Calculated properties

Within DFT-r2SCAN, rhombohedral InGa3P3As [R3m] is found to have a volume of 22.2 Å³ per atom.
tetragonal TlTe [I4/mcm] (cell parameters taken from TlSe) was studied in BLYP, where its density of states within about 0.2 eV of the Fermi level equals 0.169 states/eV per atom.
orthorhombic Ru3Ga2B2 [Cmmm] (cell parameters taken from Ru3Al2B2) was studied in DFT (LDA), where its computed band gap equals 0.00 eV.
Within DFT-r2SCAN, tetragonal Nb5WCo4 [P4/mmm] is found to have a density of states within about 0.2 eV of the Fermi level of 1.044 states/eV per atom, a shear modulus (Hill average) of 43.87 GPa, a Young's modulus (Hill average) of 123.5 GPa, an elastic constant C11 of 275.8 GPa, an elastic constant C12 of 241.4 GPa and an elastic constant C13 of 154.9 GPa.
Hf2VSe4Te2 [Cm] was studied in MACE-MPA-0 (machine-learned potential) (remark: doubtful: it includes the strain energy of another functional's geometry), where its formation energy equals -0.96 eV per atom.
Within DFT (LDA), wurtzite MnTe [P63mc] (-1% biaxial strain in the (10-10) plane) (remark: not the ground state) is found to have a magnetic moment of 2.43 μB per atom.
cubic NaSrGeNbO6 [F-43m] (cell parameters taken from NaSrSnNbO6) was studied in HSE06+BSE, where its binding energy of the lowest direct exciton equals 0.572 eV and its refractive index at 589 nm with excitons equals 2.256.
Within HSE06+D3(BJ), monoclinic Hf2PtS2Se4 [Cm] (+1% [001] uniaxial strain) is found to have a computed band gap of 1.50 eV.
monoclinic BaSbO3 [C2/m] was studied in DFT-r2SCAN, where its volume equals 15.2 Å³ per atom.
tetragonal Ta5Ga3 [I4/mcm] (+1.6% biaxial (110) strain at constant perpendicular cell length) was studied in DFT-r2SCAN, where its computed band gap equals 0.00 eV.
Within DFT (LDA), orthorhombic LiAgAl2Sn2Se8 [Imm2] is found to have an onset of strong absorption (10 per μm) of 2.008 eV, a reflectance at 589 nm of 30.01 %, a refractive index at 589 nm of 3.338, an extinction coefficient at 589 nm of 0.508, a refractive index at 193 nm of 1.593 and an extinction coefficient at 193 nm of 2.051.
Within DFT-HSE06, monoclinic KLiCdO2 [C2/m] is found to have a computed band gap of 2.63 eV.
CaYCu2Sn2 [P-3m1] was studied in DFT-PBEsol, where its volume equals 21.6 Å³ per atom.
tetragonal Mg3NbIr4 [I4_1/amd] was studied in DFT-HSE06, where its density of states within about 0.4 eV of the Fermi level equals 0.239 states/eV per atom.
Within QSGW, wolframite-type MgWO4 [P2/c] is found to have a computed smallest direct gap of 6.353 eV. In the lab, it shows a band gap of 4.06 eV (wolframite, monoclinic).
Within AM05, orthorhombic CrPSiO [Pmc2_1] (all spins aligned parallel) is found to have a magnetic moment of 0.94 μB per atom.
orthorhombic HfZrO4 [Cmmm] was studied in DFT-r2SCAN, where its formation energy equals -3.81 eV per atom.
Within DFT (LDA), monoclinic Na2FeGeS4 [C2] (UUD spin structure) is found to have a magnetic moment of 0.16 μB per atom.
rhombohedral Na3LaCl6 [R3] was studied in HLE17 (remark: doubtful), where its hole mass (harmonic mean over directions) equals 7.314 m_e.
CoCr2SnO6 [R3] was studied in SevenNet-0 (machine-learned potential) (remark: without LO-TO splitting), where its highest zone-center phonon equals 607 cm⁻¹.
chalcopyrite MgSiAs2 [I-42d] (-3% equibiaxial strain in (100)) was studied in HLE17, where its median energy of the optical transitions equals 4.774 eV.
Within DFT-PBEsol, cubic CuAl2O4 [Fd-3m] is found to have a magnetic moment of 0.14 μB per atom.
Within DFT-HSE06, tetragonal Sc4Sb2PS [P4/mmm] is found to have a volume of 21.9 Å³ per atom.
Within DFT (LDA), rhombohedral In3GaSe4 [R3m] is found to have an electron effective mass of 0.08 electron masses.